Formula  Symmetry  System  measured  Functional  Remark  ω_max(Γ) [cm⁻¹]
Cd3ZnTe4  P3m1  -  -  PET-OMat-S (machine-learned potential)  without LO-TO splitting  169
2H-GaAs  -  +1.2% [0001] uniaxial strain  GaAs (P63mc): highest zone-centre phonon = 267 cm⁻¹ (nanostructure, Raman scattering at room temperature)  AM05  without LO-TO splitting  266
AgNaF2  R-3m  -  -  PBE+D3  doubtful; without LO-TO splitting  353
SmLaRh2Cu2  Imm2  -  -  PET-OMat-S (machine-learned potential)  without LO-TO splitting  253
W2IrCo5  Amm2  -  -  MACE-MPA-0 (machine-learned potential)  without LO-TO splitting  264
Mg2SnGeO6  R3  -  -  rigid-ion Morse (force field)  without LO-TO splitting  805
HgMgSeTe  R3m  -  -  RPBE  without LO-TO splitting  272
LiAuCl2  P4/mmm  -  -  PBEsol  without LO-TO splitting  222